Simulation summary

| formula | space group | method | remark | result | expt. |
|---|---|---|---|---|---|
| HgMgTe2 | #115 | revPBE0 | doubtful: it includes the strain energy of another functional's geometry | excess enthalpy over a mechanical mixture of F-43m HgTe and F-43m MgTe 6.866 meV/atom | - |
| CdZn5S2Se4 | #1 | DFT (LDA) | - | average electron effective mass 0.10 mₑ | - |
| CaO | #63 | DFT (PBEsol) | - | formation energy -2.96 eV per atom | CaO (Fm-3m): formation enthalpy = -635 kJ/mol (298 K, Kubaschewski thermochemical tables) |
| C2GeSi7 | #44 | DFT (PBEsol) | without LO-TO splitting | highest Γ-point phonon frequency 614 1/cm | - |